Calculated properties

Compound; Symmetry; System; Theory; Remark; Result; lab value
BiSbAs2O10; P-1; -; BLYP; -; hole conductivity effective mass (directional harmonic mean) 2.543 m₀; -
Ga2PSb; R-3m, no. 166; (11-20) surface, t_film = 5.6 Å; DFT-PBE; -; "mean nearest-neighbor separation 2.576 Å; z_max − z_min of the slab's atomic positions 3.826 Å; min. internuclear distance 2.418 Å"; -
H4MnO2Br2; C2/m, no. 12; -; revTPSS; not the ground state; maximum local spin moment 4.450 Bohr magnetons; -
TiMoAl4 intermetallic; Amm2, no. 38; neutral aluminum-site vacancy (V_Al) (site 2 of 4), 36-atom supercell, -1% in-plane biaxial strain, (010)-oriented in the ordered crystal's frame, pure-element reservoirs; PET-OMat-S (machine-learned potential); -; E_form 1.30 eV; -
ilmenite-type magnesium metagermanate; -; (11-20) surface, t_film = 9.9 Å; HSE06@PBE; -; IP 8.29 eV; -
MoWS2Te2; P-6m2, no. 187; neutral tellurium-on-tungsten antisite defect (Te_W), vs. pure elements, 24 atoms/cell; r2SCAN+rVV10; doubtful: it includes the strain energy of another functional's geometry; E_form 4.44 eV; -
Ru2Al3 intermetallic; I4/mmm, no. 139; gallium incorporated on the aluminum sublattice (Ga_Al) (next to 9 Al and 5 Ru), 1-in-27 replacement; optB88-vdW; doubtful: it includes the strain energy of another functional's geometry; substitution energy E_sub 0.74 eV; -
Ge7Si; R3, no. 146; antimony incorporated on the germanium sublattice (Sb_Ge) (site 2 of 3), 3.57% Sb-doped; GFN1-xTB (tight binding); -; density of states within about 0.4 eV of the Fermi energy 0.235 states/eV per atom; -
WTeO6; R-3, no. 148; neutral tungsten-on-tellurium antisite defect (W_Te), +1% biaxial strain in the (0001) plane of the ordered structure, 32-atom supercell; DFT-PBE; -; "theoretical largest eigenvalue gap in the neighborhood of the Fermi level 1.583 eV; theoretical energy separation between the highest filled and lowest empty states 1.583 eV"; -
Nb2Ta2YLa3O16; C2, no. 5; -; DFT (r2SCAN); -; "calculated density 6.730 g/cm³; mean nearest-neighbor separation 1.974 Å; unit-cell edge length a 7.876 Å; b 11.36 Å; lattice parameter c 7.239 Å; lattice parameter β (conventional cell) 93.95 degrees"; -
SnS2 (tin(IV) sulfide); I-42d, no. 122; (110) surface, t_film = 10.8 Å; PBE0@PBE; -; theoretical E_g^dir 3.282 eV; bulk SnS2 (P-3m1): smallest direct gap 2.88 eV (optical measurement)
CuAlI4 (copper aluminum iodide); C2/m, no. 12; two-dimensional (2D) nanosheet, 1L nanosheet; PBE+D3(BJ); -; "mean nearest-neighbor separation 2.762 Å; thickness t measured between outermost atomic centres 3.313 Å; unit-cell edge length a 3.995 Å; b 6.938 Å"; -
SiGe2N4; I-42d, no. 122; -; HSE06@PBE; -; "theoretical largest eigenvalue gap in the neighborhood of the Fermi level 4.143 eV; theoretical energy separation between the highest filled and lowest empty states 4.143 eV"; -
SiC (silicon carbide); Imm2, no. 44; boron incorporated on the carbon sublattice (B_C), biaxial ε_∥ = +2.25% on (110), doping level 1/16; DFT-PBE; doubtful; substitution energy E_sub 1.91 eV; -
Pd2TeS3; -; two-dimensional (2D) nanosheet; PET-OMAD-S (machine-learned potential); -; enthalpy of formation -0.22 eV atom⁻¹; -
TaIrSi; Pnma; (010) surface, 7.6 Å film; optB88-vdW; -; density of states within about 0.2 eV of the Fermi energy 0.656 states/eV per atom; -